{"formula": "Au3PS3", "sg": "R3c", "xc": "r²SCAN", "density [g/cm³]": 7.861, "mean distance to the nearest neighbour [Å]": 2.230, "lattice constant a [Å]": 10.71, "lattice constant c [Å]": 9.158, "mean distance from the Au site to its 3 nearest neighbours [Å]": 2.674}
{"formula": "rhombohedral Au4InSb", "sg": "R3", "xc": "r²SCAN", "density [g/cm³]": 13.88, "mean distance to the nearest neighbour [Å]": 2.832, "lattice constant a [Å]": 5.629, "lattice constant c [Å]": 13.39, "mean distance from the Sb site to its 16 nearest neighbours [Å]": 3.318}
{"formula": "Ge2SnS2Se", "sg": "Imm2", "xc": "GGA-PBEsol", "density [g/cm³]": 5.225, "mean distance to the nearest neighbour [Å]": 2.668, "lattice constant a [Å]": 3.902, "lattice constant b [Å]": 5.570, "lattice constant c [Å]": 11.90, "mean distance from the Ge site to its 6 nearest neighbours [Å]": 2.756}
{"formula": "In3Ga5P8", "sg": "Pm", "xc": "GGA-PBEsol", "density [g/cm³]": 4.449, "mean distance to the nearest neighbour [Å]": 2.387, "lattice constant a [Å]": 6.500, "lattice constant b [Å]": 7.891, "lattice constant c [Å]": 6.846, "β of the conventional cell [°]": 90.01}
{"formula": "cubic tungsten carbide", "sg": "Fm-3m", "case": "biaxially strained by -1.5% in the (110) plane", "xc": "GGA-PBEsol", "density [g/cm³]": 16.13, "mean distance to the nearest neighbour [Å]": 2.140, "shortest distance from W to its first shell of neighbours [Å]": 2.140, "longest distance from W to its first shell of neighbours [Å]": 2.171, "strain normal to the (110) plane [%]": 1.345, "expt.": "unstrained WC (P-6m2): density = 15630 kg/m³ (298 K)"}
{"formula": "Ge3Si7", "sg": "R3m", "xc": "r²SCAN", "density [g/cm³]": 3.303, "mean distance to the nearest neighbour [Å]": 2.371, "lattice constant a [Å]": 3.892, "lattice constant c [Å]": 47.65, "mean distance from the Ge site to its 4 nearest neighbours [Å]": 2.393}
{"formula": "tetragonal IrVO4", "sg": "P-421m", "xc": "GGA-PBE", "density [g/cm³]": 8.120, "mean distance to the nearest neighbour [Å]": 1.904, "lattice constant a [Å]": 4.656, "lattice constant c [Å]": 5.795, "mean distance from the Ir site to its 6 nearest neighbours [Å]": 2.036}
{"formula": "rhombohedral In5Al2P4As3", "sg": "R3m", "xc": "GGA-PBE", "density [g/cm³]": 4.460, "mean distance to the nearest neighbour [Å]": 2.538, "lattice constant a [Å]": 4.181, "lattice constant c [Å]": 72.05, "mean distance from the Al site to its 4 nearest neighbours [Å]": 2.496}
{"formula": "Al4SbAs3", "sg": "P-43m", "case": "+0.75% biaxial strain in the (001) plane", "xc": "GGA-PBEsol", "density [g/cm³]": 3.832, "mean distance to the nearest neighbour [Å]": 2.505, "shortest distance from As to its first shell of neighbours [Å]": 2.489, "longest distance from As to its first shell of neighbours [Å]": 2.490, "strain normal to the (001) plane [%]": -0.764}
{"formula": "LaWP3", "sg": "R-3c", "xc": "GGA-PBEsol", "density [g/cm³]": 6.909, "mean distance to the nearest neighbour [Å]": 2.499, "lattice constant a [Å]": 6.920, "lattice constant c [Å]": 14.45, "mean distance from the P site to its 2 nearest neighbours [Å]": 2.398}
{"formula": "rhombohedral tin", "sg": "R-3", "xc": "GGA-PBE", "density [g/cm³]": 6.129, "mean distance to the nearest neighbour [Å]": 2.904, "lattice constant a [Å]": 11.51, "lattice constant c [Å]": 6.729, "shortest distance from Sn to another atom [Å]": 2.904, "expt.": "Sn (A5, I41/amd): density = 7.3 g/cm³ (298 K)"}
{"formula": "monoclinic TaBiAs2O10", "sg": "Pm", "xc": "GGA-PBE", "density [g/cm³]": 6.146, "mean distance to the nearest neighbour [Å]": 1.817, "lattice constant a [Å]": 3.829, "lattice constant b [Å]": 3.798, "lattice constant c [Å]": 13.02, "β of the conventional cell [°]": 93.49}
{"formula": "rock salt zinc(II) oxide", "xc": "PBE+D3(BJ)", "density [g/cm³]": 6.788, "mean distance to the nearest neighbour [Å]": 2.151, "lattice constant a [Å]": 4.302, "shortest distance from Zn to another atom [Å]": 2.151, "expt.": "density = 6.91 g/cm³ (rock salt), a = 4.28 Å (rock salt, high-pressure allotrope)"}
{"formula": "tetragonal LaRu2As2", "sg": "I4/mmm", "xc": "GGA-PBE", "density [g/cm³]": 8.487, "mean distance to the nearest neighbour [Å]": 2.617, "lattice constant a [Å]": 4.205, "lattice constant c [Å]": 10.87, "mean distance from the As site to its 4 nearest neighbours [Å]": 2.442, "expt.": "a = 4.182, c = 10.59 Å (295 K, powder X-ray diffraction)"}
{"formula": "cubic Al3GaSb4", "sg": "P-43m", "case": "biaxially strained by +1% in the (001) plane", "xc": "GGA-PBEsol", "density [g/cm³]": 4.510, "mean distance to the nearest neighbour [Å]": 2.668, "shortest distance from Ga to its first shell of neighbours [Å]": 2.665, "longest distance from Ga to its first shell of neighbours [Å]": 2.665, "strain normal to the (001) plane [%]": -0.982}
{"formula": "orthorhombic Ge4SSeTe2", "sg": "Pmm2", "xc": "GGA-PBE", "density [g/cm³]": 5.455, "mean distance to the nearest neighbour [Å]": 2.728, "lattice constant a [Å]": 4.060, "lattice constant b [Å]": 5.848, "lattice constant c [Å]": 8.421, "mean distance from the Ge site to its 6 nearest neighbours [Å]": 2.935}
{"formula": "hexagonal Ge3Sn", "sg": "P63mc", "xc": "GGA-PBE", "density [g/cm³]": 5.195, "mean distance to the nearest neighbour [Å]": 2.556, "lattice constant a [Å]": 4.228, "lattice constant c [Å]": 13.90, "mean distance from the Sn site to its 4 nearest neighbours [Å]": 2.641}
{"formula": "MoSi", "sg": "P213", "case": "-1.2% biaxial strain in the (110) plane", "xc": "GGA-PBE", "density [g/cm³]": 7.209, "mean distance to the nearest neighbour [Å]": 2.434, "shortest distance from Si to its first shell of neighbours [Å]": 2.423, "longest distance from Si to its first shell of neighbours [Å]": 3.043, "strain normal to the (110) plane [%]": 0.850}
{"formula": "orthorhombic Ru3Sb", "sg": "Pmmn", "xc": "GGA-PBEsol", "density [g/cm³]": 11.91, "mean distance to the nearest neighbour [Å]": 2.673, "lattice constant a [Å]": 4.431, "lattice constant b [Å]": 5.616, "lattice constant c [Å]": 4.761, "mean distance from the Ru site to its 12 nearest neighbours [Å]": 2.755}
{"formula": "GaSbTe3", "sg": "Cc", "xc": "GGA-PBE", "density [g/cm³]": 5.295, "mean distance to the nearest neighbour [Å]": 2.706, "lattice constant a [Å]": 11.97, "lattice constant b [Å]": 8.001, "lattice constant c [Å]": 7.842, "β of the conventional cell [°]": 106.4}
{"formula": "orthorhombic magnesium dichloride", "sg": "Pnnm", "xc": "GGA-PBEsol", "density [g/cm³]": 2.478, "mean distance to the nearest neighbour [Å]": 2.476, "lattice constant a [Å]": 5.750, "lattice constant b [Å]": 6.023, "lattice constant c [Å]": 3.684, "mean distance from the Mg site to its 6 nearest neighbours [Å]": 2.497, "expt.": "MgCl2 (hexagonal, R-3m): density = 2.325 g/cm³ (observed)"}
{"formula": "monoclinic SnGeO2", "sg": "P21/m", "xc": "rev-vdW-DF2", "density [g/cm³]": 5.057, "mean distance to the nearest neighbour [Å]": 2.008, "lattice constant a [Å]": 4.242, "lattice constant b [Å]": 3.201, "lattice constant c [Å]": 10.81, "β of the conventional cell [°]": 92.60}
{"formula": "TaRuRhAl", "sg": "P4mm", "xc": "GGA-PBEsol", "density [g/cm³]": 11.90, "mean distance to the nearest neighbour [Å]": 2.608, "lattice constant a [Å]": 2.993, "lattice constant c [Å]": 6.416, "mean distance from the Rh site to its 14 nearest neighbours [Å]": 2.847}
{"formula": "rhombohedral LaIn2BO6", "sg": "R32", "xc": "GGA-PBE", "density [g/cm³]": 5.996, "mean distance to the nearest neighbour [Å]": 1.848, "lattice constant a [Å]": 5.394, "lattice constant c [Å]": 15.67, "mean distance from the In site to its 3 nearest neighbours [Å]": 2.108}